Nb₂VCN₂ (#107) / DFT (PBEsol) / average DOS within approximately ±0.2 eV of the Fermi level: 0.709 states/eV per atom / largest local magnetic moment (spin contribution): 0.000 μ_B
GeSi3C4 (Cm), +2% biaxial strain in the (001) plane / DFT (PBEsol) / average DOS within approximately ±0.2 eV of the Fermi level: 0.155 states/eV per atom
NiCuAl₄ (#123) / DFT-LDA / average DOS within approximately ±0.2 eV of the Fermi level: 0.362 states/eV per atom
Fe₆GaSb (#187), no spin / DFT (PBEsol) / average DOS within approximately ±0.2 eV of the Fermi level: 2.607 states/eV per atom
Ir₂GeSi (#123) / DFT (PBEsol) / average DOS within approximately ±0.2 eV of the Fermi level: 0.486 states/eV per atom / mean Fermi velocity ⟨v_F⟩: 5.924 10⁵ m/s / directionally averaged bare plasma frequency: 6.377 eV / in-plane Drude plasma frequency: 5.951 eV / ω_p ∥ c: 7.153 eV / bulk resistivity × MFP, directional mean: 8.905 10⁻¹⁶ Ω m²
NbTiSiGe (#25) / DFT (PBE) / average DOS within approximately ±0.2 eV of the Fermi level: 0.609 states/eV per atom
Pt₃Zn₃Sn₂ (#187), +3% biaxial strain in the (0001) plane / DFT (r2SCAN) (remark: doubtful) / average DOS within approximately ±0.2 eV of the Fermi level: 0.369 states/eV per atom
silver (#225) / DFT (PBEsol) / average DOS within approximately ±0.2 eV of the Fermi level: 0.263 states/eV per atom / mean Fermi velocity ⟨v_F⟩: 14.18 10⁵ m/s / G_VRH: 34.90 GPa / polycrystalline Young's modulus (Hill): 95.41 GPa / elastic modulus C11: 144.3 GPa / elastic modulus C12: 107.2 GPa [experiment: shear modulus = 30 GPa (fcc), Young's modulus = 80 GPa (fcc, 293 K), C11 = 124 GPa (single crystal, 300 K), C12 = 90 GPa (fcc, single crystal)]
TaTi3Si4 (Pmmm), +1% biaxial strain in the (100) plane / DFT (PBE) / average DOS within approximately ±0.2 eV of the Fermi level: 0.628 states/eV per atom / strain-induced change in total energy: 1.784 meV per atom / mean biaxial stress (tension positive): 2.016 GPa
Mn₂NiHgAl₄ (#47), on the lattice of Mn2NiZnAl4 / DFT (r2SCAN) / average DOS within approximately ±0.2 eV of the Fermi level: 0.411 states/eV per atom / spin polarization around the Fermi energy: -9.84 % / largest local magnetic moment (spin contribution): 2.964 μ_B
Fe2OSe (R-3m) / DFT (r2SCAN) (remark: not the ground state) / average DOS within approximately ±0.2 eV of the Fermi level: 0.607 states/eV per atom / mean Fermi velocity ⟨v_F⟩: 2.379 10⁵ m/s / spin polarization around the Fermi energy: -53.11 % / largest local magnetic moment (spin contribution): 3.414 μ_B
B2 HfCo (#221), at 12 GPa / DFT-LDA (remark: not the ground state; doubtful) / average DOS within approximately ±0.2 eV of the Fermi level: 1.012 states/eV per atom / largest local magnetic moment (spin contribution): 0.000 μ_B
LaAgAl₃ (#107) / AM05 / average DOS within approximately ±0.2 eV of the Fermi level: 0.269 states/eV per atom
Ni₃Fe (#166), -1.5% biaxial strain in the (0001) plane / PW91 / average DOS within approximately ±0.2 eV of the Fermi level: 1.115 states/eV per atom / mean Fermi velocity ⟨v_F⟩: 2.896 10⁵ m/s / spin polarization around the Fermi energy: -67.22 % / largest local magnetic moment (spin contribution): 2.467 μ_B [experiment: unstrained Ni3Fe (Pm-3m): ordered moment = 2.97 μB (for Fe, neutron diffraction)]
MoPtS₄ (#187) / DFT (PBEsol) / average DOS within approximately ±0.2 eV of the Fermi level: 0.551 states/eV per atom
hcp lanthanum (#194), +0.8% biaxial strain in the (0001) plane / DFT (PBEsol) / average DOS within approximately ±0.2 eV of the Fermi level: 1.830 states/eV per atom / strain-induced change in total energy: 0.630 meV per atom / mean biaxial stress (tension positive): 0.344 GPa
KLaTiNbO₆ (#216), at 2.5 GPa / AM05 / average DOS within approximately ±0.2 eV of the Fermi level: 0.200 states/eV per atom
AuCuNiSn (F-43m) / r2SCAN+rVV10 / average DOS within approximately ±0.2 eV of the Fermi level: 0.436 states/eV per atom / mean Fermi velocity ⟨v_F⟩: 7.577 10⁵ m/s
Sr₂TiBiO₆ (#225), on the lattice of Sr2AlBiO6 / DFT (PBEsol) / average DOS within approximately ±0.2 eV of the Fermi level: 0.175 states/eV per atom
In₄GaPAs₄ (#107), +2.25% biaxial strain in the (001) plane / DFT (PBE) / average DOS within approximately ±0.2 eV of the Fermi level: 0.608 states/eV per atom / strain-induced change in total energy: 9.278 meV per atom / mean biaxial stress (tension positive): 2.667 GPa
titanium nitride (#225), on the lattice of HfN / DFT-LDA / average DOS within approximately ±0.2 eV of the Fermi level: 0.529 states/eV per atom / mean Fermi velocity ⟨v_F⟩: 5.906 10⁵ m/s / G_VRH: 111.8 GPa / polycrystalline Young's modulus (Hill): 255.4 GPa / elastic modulus C11: 225.7 GPa / elastic modulus C12: 65.88 GPa [experiment: unstrained TiN (Fm-3m): shear modulus = 173 GPa (Brillouin scattering), Young's modulus = 350 GPa; unstrained TiN (cubic, Fm-3m): C11 = 625 GPa, C12 = 165 GPa]
tetragonal tungsten disilicide (#139) / WC / average DOS within approximately ±0.2 eV of the Fermi level: 0.086 states/eV per atom
FeTaP2I2 (P-6m2), -0.8% biaxial strain in the (0001) plane / vdW-DF-cx / average DOS within approximately ±0.2 eV of the Fermi level: 0.595 states/eV per atom / spin polarization around the Fermi energy: -22.51 % / largest local magnetic moment (spin contribution): 1.128 μ_B
Nb₂CuAl (#47), +2% biaxial strain in the (001) plane / LAK / average DOS within approximately ±0.2 eV of the Fermi level: 0.613 states/eV per atom / mean Fermi velocity ⟨v_F⟩: 3.917 10⁵ m/s
Ag2PdAl (P3m1), at 2.5 GPa / SCAN / average DOS within approximately ±0.2 eV of the Fermi level: 0.307 states/eV per atom
NbWSe₄ (#187) / optB86b-vdW / average DOS within approximately ±0.2 eV of the Fermi level: 0.468 states/eV per atom
PbSiCSn (#156) / MS2 / average DOS within approximately ±0.2 eV of the Fermi level: 0.303 states/eV per atom / mean Fermi velocity ⟨v_F⟩: 8.030 10⁵ m/s
HfZr2RuN2 (Amm2) / DFT (PBEsol) / average DOS within approximately ±0.2 eV of the Fermi level: 0.672 states/eV per atom
RuIr3Ni2Si3 (P3m1), -3% uniaxial strain along [0001] / LDA+SOC / average DOS within approximately ±0.2 eV of the Fermi level: 0.683 states/eV per atom
WCrN₂ (#156) / DFT (PBE) / average DOS within approximately ±0.2 eV of the Fermi level: 0.436 states/eV per atom / mean Fermi velocity ⟨v_F⟩: 2.691 10⁵ m/s / spin polarization around the Fermi energy: 46.37 % / largest local magnetic moment (spin contribution): 1.834 μ_B / directionally averaged bare plasma frequency: 2.973 eV / in-plane Drude plasma frequency: 3.203 eV
InGaPSb (#156) / DFT (r2SCAN) / average DOS within approximately ±0.2 eV of the Fermi level: 0.128 states/eV per atom
TaPdGe (#189) / DFT (PBEsol) / average DOS within approximately ±0.2 eV of the Fermi level: 0.821 states/eV per atom